First-principles data

At the HSE06 hybrid DFT level, rhombohedral BeSnO3 (beryllium tin oxide) (R-3c, #167) shows a computed smallest direct band-gap energy Eg,dir of 4.45 eV and a computed band-gap energy (incl. SOC) of 4.45 eV.
According to HSE06 hybrid DFT, rhombohedral Al1 B2 Lu1 O6 (R-3, #148) has a computed smallest direct band-gap energy Eg,dir of 7.87 eV and a computed band-gap energy (incl. SOC) of 7.74 eV.
At the r2SCAN meta-GGA level, rhombohedral intermetallic Fe6Ni7Al14 (R-3, #148) shows a net spin moment of 0.00 μ_B/atom.
According to r²SCANh, BiSc(BO3)2 (R-3) has a formation energy from the elements of -2.64 eV/atom.
According to r²SCAN+rVV10, monoclinic TaNbO5 (tantalum niobium oxide) (Cm, #8) has a bulk modulus B of 194 GPa.
At the r2SCAN meta-GGA level, monoclinic intermetallic Nd2IrCu (P21/m, #11) shows a formation energy from the elements of -0.54 eV/atom.
At the r2SCAN meta-GGA level, rhombohedral SrCaO2 (strontium calcium oxide) (R-3m, #166) shows a D_calc of 4.30 g/cm³, a decomposition energy (negative if stable) of 28 meV atom⁻¹ and an atomisation energy per atom of 5.46 eV/atom.
At the r²SCAN+rVV10 level, a (116)-oriented surface of tetragonal AcCuSb2 (actinium copper antimonide) (I4/mmm, #139) shows a workfunction of 3.42 eV.
At the an optimally tuned hybrid (PBE-based) level, Cs2Zn3S4 (Ibam) shows a tuned fraction of short-range exact exchange of 31.4 % and a ⟨r²⟩ − ⟨r⟩² of the Wannier function used for tuning of 2.82 Å².
In experiments on CaAl2O4 (monoclinic, P21/c), the density is 2.98 g/cm³ (298 K). According to r2SCAN meta-GGA, monoclinic CaAl2O4 (monocalcium aluminate) (P21/m, #11) has a D_calc of 3.48 g/cm³, a decomposition energy (negative if stable) of 13 meV atom⁻¹ and an atomisation energy per atom of 6.26 eV/atom.
At the r2SCAN meta-GGA level, monoclinic Ba8 O15 (C2/m, #12) shows a formation energy from the elements of -2.14 eV/atom.
At the r²SCAN+rVV10 level, tetragonal Ge1 Te5 Zn4 (I-4, #82) shows a bulk modulus B of 47 GPa.
At the HSE06+D3 level, orthorhombic S4 Si1 W1 (Pca21, #29) shows a net spin moment of 0.00 μ_B/atom.
At the r2SCAN meta-GGA level, rhombohedral Cd4ZnO5 (cadmium zinc oxide) (R3m, #160) shows a volume per atom of 15.3 Å³/atom.
According to r²SCAN+rVV10, rhombohedral Sr2N (strontium subnitride) (R-3m, #166) has a volume per atom of 29.3 Å³/atom.
At the r2SCAN meta-GGA level, tetragonal intermetallic MnFe2Co (I4/mmm, #139) shows a formation energy from the elements of 0.04 eV/atom.
According to r²SCAN+U, a (101)-oriented surface of tetragonal O32 Si1 Ti15 (I-4m2, #119) (on: cation) has a H2O adsorption energy at a metal or metalloid cation site of -0.99 eV, a NH3 adsorption energy at a metal or metalloid cation site of -1.24 eV and a H2O adsorption energy minus NH3 adsorption energy on a metal/metalloid cation of 0.25 eV.
At the r2SCAN meta-GGA level, the (103) surface of MnFe6Co (P4/mmm) shows a surface formation energy of 2.55 J m⁻².
According to r2SCAN meta-GGA, Nb6O (C2/m) has a bulk modulus B of 198 GPa.
At the r²SCAN+rVV10 level, triclinic C3H3N3S3 (P-1, #2) shows a net spin moment of 0.00 μ_B/atom.
According to r2SCAN meta-GGA, monoclinic europium molybdate has a bulk modulus B of 65 GPa.
According to r2SCAN meta-GGA, monoclinic Ba3 Cs1 Mo3 O20 Rb1 Re2 (C2, #5) has a D_calc of 4.89 g/cm³, a decomposition energy (negative if stable) of 25 meV atom⁻¹ and an atomisation energy per atom of 5.66 eV/atom.
According to r²SCAN+rVV10, orthorhombic GaAlSe3 (gallium aluminum selenide) (Cmc21, #36) has a formation energy from the elements of -0.83 eV/atom.
Experiment gives Ag1 As1 Se2 (rocksalt (B1), Fm-3m) a band gap of 0.9 eV. According to r²SCAN+rVV10, triclinic Ag1 As1 Se2 (P-1, #2) has a computed band gap of 1.05 eV.
At the r2SCAN meta-GGA level, γ-MoC (P-6m2) shows a bulk modulus B of 364 GPa.
At the r2SCAN meta-GGA level, a (110)-oriented surface of orthorhombic Bi1 Ca1 Li1 Mo1 O6 (Pna21, #33) shows a surface formation energy of 0.41 J m⁻².
In experiments on Y2O3 (Ia-3), the band gap is 5.6 eV (approximate) and the density is 5.01 g/cm³ (298 K). In experiments on Y2O3 (bixbyite, Ia-3), the band gap is 5.5 eV. At the HSE06 hybrid DFT level, rhombohedral Y2O3 (yttrium(III) oxide) (R-3c, #167) shows a computed smallest direct band-gap energy Eg,dir of 6.22 eV, a computed band-gap energy (incl. SOC) of 6.10 eV, a D_calc of 5.18 g/cm³ and a decomposition energy (negative if stable) of 54 meV atom⁻¹.
According to r2SCAN meta-GGA, orthorhombic As1 Lu1 O3 (Pnma, #62) has a formation energy from the elements of -2.54 eV/atom.
According to r2SCAN meta-GGA, cubic intermetallic ZrTiCo4 (F-43m, #216) has a formation energy from the elements of -0.22 eV/atom.
According to r²SCAN+rVV10, LiGa5S8 (C2) has a G-modulus of 28 GPa and a Young's modulus of 71 GPa.
At the r2SCAN meta-GGA level, monoclinic Ga4 In1 O15 Sc3 Ti1 Zn1 (P21, #4) shows an electronic part of the relative permittivity at the r²SCAN level of 4.41.
According to r2SCAN meta-GGA, the (10-12) surface of Ti3Ga2N2 (P63/mmc) has a workfunction of 3.66 eV.